[SevenNet-l3i5 (machine-learned potential)] ordered Sn0.25Ge0.75S (No. 47), 1 GPa: mean atomic volume = 21.1 Å³ per atom
[HSE06] PbZn3SSe3 (Pmm2), +0.5% uniaxial strain along [010]: mean atomic volume = 25.6 Å³ per atom
[HSE06] ordered Sn1.25Si0.75Pb (No. 156), (11-20) biaxial strain, ε∥ = +3%, ε⊥ = 0: theoretical electronic band gap = 0.00 eV
[DD-RSH-CAM] CsMg2Cd2As3 (Pmmm): theoretical lowest direct band-gap energy E_dir = 1.317 eV
[mTASK] Mn3Sn2 (No. 62), ε_biax = -0.75% in the (001) plane: density of states within about 0.4 eV of the Fermi energy = 0.429 states/eV per atom, spin polarisation in the vicinity of the Fermi level = -48.38 %, maximum local spin moment = 3.703 Bohr magnetons; vs expt.: unstrained Mn3Sn2 (Pnma): ordered moment = 2.3 μB (powder, for Mn, neutron diffraction at low temperature)
[optB88-vdW] InBiS2 (No. 12), 6 GPa: theoretical electronic band gap = 0.00 eV
[MACE-MPA-0 (machine-learned potential)] Hf3Ta2WN6 (No. 156): formation energy per atom = -1.27 eV per atom
[HSE06] Ca2CN2H2 (P-3m1): elastic stiffness c13 = 37.98 GPa, elastic stiffness c33 = 131.0 GPa, elastic stiffness c44 = 13.56 GPa, ν_VRH = 0.322, longitudinal sound velocity vl (polycrystalline) = 6.572 km/s, speed of sound (shear waves, polycrystal) = 3.367 km/s
[PBEsol] WPt5 (P4/mmm), on the lattice of CrPt5 (remark: doubtful: the average over energy may be far from the value at the Fermi level itself, and can even change the other way): density of states within about 0.2 eV of the Fermi energy = 1.114 states/eV per atom
[N12] LuTaO4 (No. 141): harmonic average of the effective mass of holes over crystal directions = 2.129 m₀, median photon energy hν for optical transitions = 8.723 eV
[PET-OMAD-S (machine-learned potential)] Hf4Pt2In5 (No. 10): frequency of the lowest Γ-point optical mode (negative values denote imaginary frequencies) = 43.16 cm^-1
[BLYP] ZnO (P3m1), +3.6% biaxial strain in the (0001) plane: theoretical lowest direct band-gap energy E_dir = 0.800 eV; vs expt.: unstrained ZnO (P63mc): band gap = 3.4 eV
[SevenNet-l3i5 (machine-learned potential)] Al2CsAgO4 (No. 187): mean atomic volume = 13.5 Å³ per atom
[SevenNet-0 (machine-learned potential)] Hf3Nb3Ge2Si (No. 189): bulk modulus = 157 GPa
[HSE06+D3(BJ)] C4H16Cl6N2Pt (No. 71), -1.6% uniaxial strain parallel to [100] (remark: doubtful): harmonic average of the effective mass of holes over crystal directions = 5.427 m₀
[SevenNet-l3i5 (machine-learned potential)] MgZrAu (P-62m), on the lattice of MgZrPd: elastic stiffness c11 = 145.8 GPa, elastic stiffness c12 = 99.04 GPa, elastic stiffness c13 = 123.0 GPa, elastic stiffness c33 = 118.4 GPa, elastic stiffness c44 = 44.54 GPa
[PBEsol] In6GaBi (No. 123): theoretical electronic band gap = 0.00 eV
[PBEsol] TaV6 (No. 139) (remark: without LO-TO splitting): maximum zone-center phonon frequency (no LO-TO splitting) = 275 cm^-1
[r²SCAN] Pt10NiPd (No. 10): lattice parameter a = 5.404 Å, cell parameter along the b axis = 4.739 Å, unit cell dimension c = 7.242 Å, crystallographic density Dx = 19.29 g/cm3, average nearest-neighbor distance ⟨dNN⟩ = 2.676 Å, β (conventional cell) = 100.8 degrees
[PBEsol] Zn2Fe3Ge (No. 166), two-up, one-down spin sequence: density of states within about 0.2 eV of the Fermi energy = 1.290 states/eV per atom, spin polarisation in the vicinity of the Fermi level = -24.68 %, maximum local spin moment = 1.656 Bohr magnetons, energy difference E − E(ferromagnetic start) = 205.6 meV per Fe atom
[PBEsol] GaAl3P3As (No. 156): formation energy per atom = -0.48 eV per atom
[SCAN] GeSn11 (P31m): density of states within about 0.4 eV of the Fermi energy = 0.089 states/eV per atom
[r²SCAN] GaB2NP2 (No. 156), keeping the GaB2NAs2 lattice: bulk modulus = 105 GPa
[PET-OMAD-S (machine-learned potential)] Nb6MoRu (No. 139): elastic stiffness c44 = 43.08 GPa, ν_VRH = 0.362, longitudinal sound velocity vl (polycrystalline) = 5.184 km/s, speed of sound (shear waves, polycrystal) = 2.410 km/s, Debye temperature derived from elastic moduli = 316.3 K
[HSE06+D3] Ga8Te5Se3 (Pm), Pm order with 36% unlike pairs: mean atomic volume = 28.7 Å³ per atom
[PBEsol] Fe2NiZnC (No. 123), spin spiral with a rotation angle of 120°: density of states within about 0.4 eV of the Fermi energy = 0.877 states/eV per atom, maximum local spin moment = 1.537 Bohr magnetons, energy difference E − E(ferromagnetic start) = 24.01 meV per Fe atom
[r²SCAN] CuSiF6 (No. 148): net magnetization = 0.12 μ_B/atom
[PBEsol] IrPtGe2Si2 (R-3m): density of states within about 0.2 eV of the Fermi energy = 0.212 states/eV per atom
[PET-OMat-S (machine-learned potential)] Zr2Nb2FeCo (No. 90) (remark: without LO-TO splitting): maximum zone-center phonon frequency (no LO-TO splitting) = 245 cm^-1
[PET-OMat-S (machine-learned potential)] ordered NbW0.5Mo0.5 (No. 123): mean atomic volume = 17.0 Å³ per atom
[PET-OMat-S (machine-learned potential)] ScFeC2 (No. 129): GH = 91.62 GPa, E_Hill = 237.2 GPa, elastic stiffness c11 = 327.5 GPa, elastic stiffness c12 = 105.8 GPa, elastic stiffness c13 = 115.1 GPa, elastic stiffness c33 = 414.1 GPa
[r²SCAN] Cu (No. 229): density of states within about 0.2 eV of the Fermi energy = 0.296 states/eV per atom, Fermi velocity averaged over the Fermi surface = 11.28 10⁵ m/s, elastic stiffness c11 = 157.1 GPa, elastic stiffness c12 = 164.4 GPa, elastic stiffness c44 = 113.2 GPa